AuMnO$_2$ [C2/m] by MS-PBEl (remark: not the ground state) -> magnetic moment per atom 1.00 μB per atom
Ba$_2$CrSbO$_6$ [C2/m], keeping the Sr$_2$CrSbO$_6$ lattice by GGA-PBEsol -> magnetic moment per atom 0.30 μB per atom
ZrV$_2$N$_3$ [P4/mmm], keeping the ZrTi$_2$N$_3$ lattice by r²SCAN -> magnetic moment per atom 0.60 μB per atom
FeCuAl [P4/nmm] by HSE06 -> magnetic moment per atom 0.88 μB per atom
stannite Cu$_2$MnSnS$_4$ by GGA-PBEsol -> magnetic moment per atom 0.60 μB per atom; vs experiment: saturation moment per atom = 0.5875 μB (in a saturating field, 1.4 K, vibrating-sample magnetometry)
Sr$_2$MnZnO$_2$Te$_2$ [Cm] by HLE17 -> magnetic moment per atom 0.00 μB per atom
MoCo [P4/mmm], keeping the MoIr lattice by HSE06 -> magnetic moment per atom 0.96 μB per atom
MnTe [Cmc2$_1$], +0.8% strain applied along the [100] axis by PBEsol+SOC -> magnetic moment per atom 0.00 μB per atom
Hf$_2$VS$_3$Se$_3$ [P3m1] by vdW-DF-C09 -> magnetic moment per atom 0.12 μB per atom
InNiF$_6$ [R$\bar{3}$], -1.5% strain applied along the [0001] axis by r2SCAN+rVV10 -> magnetic moment per atom 0.38 μB per atom
Co$_4$PtNi [P6/mmm], P = 6 GPa by LDA -> magnetic moment per atom 1.30 μB per atom
Cs$_2$PuBr$_5$Cl [Cm] by HSE06+SOC -> magnetic moment per atom 0.40 μB per atom
Co$_3$CuAl$_2$ [P4mm], +3% equibiaxial strain in (001) by HSE06 -> magnetic moment per atom 0.86 μB per atom
WCuNi$_2$ [I$\bar{4}$m2], keeping the WPtNi$_2$ lattice by HSE06 -> magnetic moment per atom 0.12 μB per atom
RbMnSe$_2$ [I$\bar{4}$m2] by LDA -> magnetic moment per atom 1.00 μB per atom
Cr2WRh9 [P-3m1] by optB88-vdW -> magnetic moment per atom 0.26 μB per atom
Ta$_2$FeZn$_3$ [R$\bar{3}$m] by vdW-DF-cx (remark: not the ground state) -> magnetic moment per atom 0.00 μB per atom
CoNi$_3$ [R$\bar{3}$m], +2.4% equibiaxial strain in (0001) by HSE06 -> magnetic moment per atom 1.18 μB per atom; vs experiment: unstrained CoNi3 (Fm-3m): saturation moment per atom = 0.9 μB (extrapolated to 0 K and infinite field, magnetic induction)
MnGe4 [Im-3m] by TPSS -> magnetic moment per atom 0.59 μB per atom
MnFe$_2$Pd$_3$ [P4/mmm] by HSE06 (remark: not the ground state; doubtful: it relaxed to a cell whose proportions differ from the given one's by over 8%) -> magnetic moment per atom 1.99 μB per atom
NaMoAl$_2$F$_6$ [Fm$\bar{3}$m] by r²SCAN -> magnetic moment per atom 0.30 μB per atom
Ti3Co2Cu [P4/mmm], -1.5% biaxial strain in the (001) plane by LDA -> magnetic moment per atom 0.00 μB per atom
Ti$_3$Rh$_2$CoAl$_3$ [P$\bar{6}$2m] by mBEEF -> magnetic moment per atom 0.05 μB per atom
RuHCl$_6$ [C2/m], P = 2 GPa by v2-sregTM -> magnetic moment per atom 0.00 μB per atom